Compound  Symmetry  Method  Result  experiment
K2Si4O9  P63/m  r2SCAN0  unit-cell edge length a 6.582 Å; lattice parameter c 9.481 Å  a = 6.612, c = 9.51 Å (high-pressure phase K2SiSi3O9)
beryllium carbide  Fm-3m  DFT (LDA)  unit-cell edge length a 4.268 Å  a = 4.342 Å (fluorite type)
orthorhombic lead dichloride  -  DFT-r2SCAN  unit-cell edge length a 7.671 Å; b lattice parameter 4.552 Å; lattice parameter c 9.179 Å  a = 7.605 Å (compiled crystal data, on the paper's own axes)
magnetite (ferrosoferric oxide)  -  vdW-DF2  unit-cell edge length a 8.542 Å  a = 8.37 Å (inverse spinel, X-ray diffraction)
B11 ZrAg  -  vdW-DF2  unit-cell edge length a 3.580 Å; lattice parameter c 6.826 Å  a = 3.471, c = 6.603 Å (B11)
Pd2ZrIn  Fm-3m  DFT-PBE  unit-cell edge length a 6.627 Å  a = 6.569 Å (polycrystal, 295 K, powder X-ray diffraction)
L21 Ru2MnGa  -  r2SCANh  unit-cell edge length a 5.962 Å  a = 5.992 Å (L21, 298 K)
orthorhombic terbium manganite  -  vdW-DF3-opt2  unit-cell edge length a 5.852 Å; b lattice parameter 7.340 Å; lattice parameter c 5.235 Å  a = 5.293, b = 5.838, c = 7.403 Å (orthorhombic distorted perovskite, 300 K, Pbnm setting, diffraction, on the paper's own axes)
MoPt2-type VPt2  -  r2SCAN+D3  unit-cell edge length a 2.715 Å; b lattice parameter 3.803 Å; lattice parameter c 8.317 Å  a = 2.73, b = 3.8, c = 8.323 Å (diffraction, on the paper's own axes)
Li2MoO3(TeO3)  P21/c  r2SCAN+D4  unit-cell edge length a 5.361 Å; b lattice parameter 12.973 Å; lattice parameter c 8.399 Å; angle between the a and c axes 124.57 degrees  -
CA2  C2/c  LAK  unit-cell edge length a 12.862 Å; b lattice parameter 8.890 Å; lattice parameter c 5.473 Å; angle between the a and c axes 106.01 degrees  a = 12.894, b = 8.89, c = 5.449 Å (powder, X-ray diffraction, on the paper's own axes)
HfAg  P4/nmm  r2SCAN+D3  unit-cell edge length a 3.405 Å; lattice parameter c 6.554 Å  -
tantalum pentachloride  C2/m  vdW-DF3-opt2  unit-cell edge length a 18.185 Å; b lattice parameter 17.688 Å; lattice parameter c 5.762 Å; angle between the a and c axes 90.48 degrees  -
monoclinic GaTe  C2/m  DFT-PBEsol  unit-cell edge length a 17.331 Å; b lattice parameter 4.087 Å; lattice parameter c 10.438 Å; angle between the a and c axes 104.11 degrees  a = 17.404, b = 4.077, c = 10.456 Å (on the paper's own axes)
cesium bismuth telluride  C2/m  DFT (LDA)  unit-cell edge length a 51.033 Å; b lattice parameter 4.344 Å; lattice parameter c 14.157 Å; angle between the a and c axes 101.56 degrees  a = 51.92, b = 4.402, c = 14.512 Å (single crystal, 293 K, single-crystal X-ray diffraction, on the paper's own axes)
tetragonal pentavanadium trisilicide  -  HSEsol  unit-cell edge length a 9.242 Å; lattice parameter c 4.639 Å  a = 9.428, c = 4.755 Å (tetragonal)